Au5 Sn1 [R32], +0.75% uniaxial strain along [0001] by r2SCAN => cell volume per atom 18.4 Å^3/atom [measured: unstrained Au5 Sn1 (R32): volume 17.88 Å³/atom (diffraction)]
Ge1 Hg2 Se2 Si1 [Pc] by LDA => cell volume per atom 22.1 Å^3/atom
LiBaP [P63/mmc] by PET-MAD-S 1.6 (machine-learned potential) => cell volume per atom 25.5 Å^3/atom
Br2 H5 N1 [Imm2] by r2SCAN+D3(BJ) => cell volume per atom 15.8 Å^3/atom